DFT results

YGe2SbTe5 (space group P3m1) by DFT (LDA) → cell volume per atom 28.8 Å3/atom
monoclinic SnGe7Pb4 (space group Cm) by PET-MAD-S 1.6 (machine-learned potential) → cell volume per atom 30.0 Å3/atom
orthorhombic ZnSnPAs (space group Pmm2) by DFT-PBE → cell volume per atom 24.6 Å3/atom
monoclinic VNbAs2Cl2 (space group P2/m) by PET-OMat-S (machine-learned potential) → cell volume per atom 21.1 Å3/atom
monoclinic IrCu3 (space group C2/m) by PET-OMat-S (machine-learned potential) → cell volume per atom 12.7 Å3/atom
rhombohedral CoSnS3 (space group R3c), spin-unpolarized by DFT-PBE → cell volume per atom 18.2 Å3/atom
tetragonal CuSnO2 (space group P4mm), under 2 GPa by rev-vdW-DF2 → cell volume per atom 14.4 Å3/atom
rock-salt zinc sulphide (space group Fm-3m) by PET-MAD-S 1.6 (machine-learned potential) → cell volume per atom 16.2 Å3/atom [experiment: ZnS (8-layer polytype, P63mc): volume = 19.71 Å³/atom (diffraction)]
tetragonal TaNb (space group P4/nmm) by DFT-PBE → cell volume per atom 18.2 Å3/atom
tetragonal ZrO2 (zirconium dioxide) (space group P42/nmc), under uniaxial strain of +3% in the [001] direction by rigid-ion Morse (force field) (remark: doubtful: this method may have relaxed the cell to another structure than the given one) → cell volume per atom 11.2 Å3/atom [experiment: unstrained ZrO2 (P42/nmc): volume = 11.13 Å³/atom (diffraction)]
hexagonal In2GaAlO6 (space group P-6m2), under uniaxial strain of +1.5% in the [0001] direction by SevenNet-0+D3(BJ) (machine-learned potential) → cell volume per atom 11.5 Å3/atom
orthorhombic ScTaO4 (scandium tantalate) (space group Pmn21) by DFT-r2SCAN → cell volume per atom 19.5 Å3/atom